Simulation summary

Compound, Symmetry, Case, Method, Remark, Result, measured
Li₅Co₃O₈, F222, -, r2SCAN+U, -, crystal density 4.47 g cm⁻³; formation energy ΔEcp relative to the most competing phases 38 meV atom⁻¹, -
Li₂WO₄, I4̄, -, PBE, -, ΔEf -2.24 eV/atom, "Li2WO4 (trigonal, R-3): formation enthalpy = -1604 kJ/mol, or -2.375 eV/atom"
LaTiO₂N, Ima2, -, HSE06, -, volume per atom 12.2 Å³ per atom, -
ZnTe, C2/c, -, PBE, -, crystal density 6.00 g cm⁻³; formation energy ΔEcp relative to the most competing phases 189 meV atom⁻¹; E_coh per atom 2.04 eV/atom, "ZnTe (ZnS type, F-43m): cohesive energy = 109 kcal/mol (atomization enthalpy at 298 K, thermochemical cycle); ZnTe (sphalerite type, F-43m): density = 5.641 g/cm³ (298 K, X-ray diffraction)"
K₄Se₃, R3̄m, -, "G0W0@r2SCAN, before the exciton", -, one-shot GW bandgap before subtracting the exciton binding energy 3.17 eV, -
CrMnAs, R3̄m, transition: Néel, "r2SCAN fit to orders, Monte Carlo", -, Néel temperature from energy mapping 1009 K, -
ordered Cs₀.₆Rb₀.₄Br₀.₄Cl₀.₆, I4/mmm, -, DD-r2SCANH with spin-orbit coupling, -, calculated energy gap 7.92 eV, -
KBi₃O₄F₂, Cm, -, HSE06, -, calculated Eg (direct) 3.96 eV, -
BaPbF₄, P4/nmm, -, r2SCAN+rVV10, -, net spin moment 0.00 μB per atom, -
KPdO₃, R3̄, -, r²SCAN, the magnetic order is undecided, maximum magnetic moment on an individual atom 0.30 μB; saturation magnetisation μ_0M_s 0.16 T; abs((N_↑ − N_↓)/(N_↑ + N_↓)) at EF 100 %; energy of the lowest non-ferromagnetic order relative to the ferromagnetic state 1 meV per magnetic atom, -
Rb₂MnCl₆, Fm3̄m, -, r²SCAN, -, volume per atom 27.0 Å³ per atom, volume = 26.45 Å³/atom (diffraction)
CCl₄, I4̄2m, -, PBE+D3, -, net spin moment 0.00 μB per atom, -
LiCuRuF6, C2, -, r2SCAN+rVV10, -, maximum magnetic moment on an individual atom 0.76 μB; saturation magnetisation μ_0M_s 0.24 T; energy of the lowest non-ferromagnetic order relative to the ferromagnetic state 7 meV per magnetic atom, -
La₂RhIr₃Si₄, Ibam, -, r²SCAN, -, volume per atom 17.6 Å³ per atom, -
Sr2AlNbO6, Fm-3m, -, r²SCAN, -, ΔEf -3.29 eV/atom, -
CaIr₄Zn₂Ge₂, I4/mmm, compare: mixture, LDA against the same mixture, -, E(compound) − E(competing-phase mixture) in DFT-LDA 43 meV atom⁻¹, -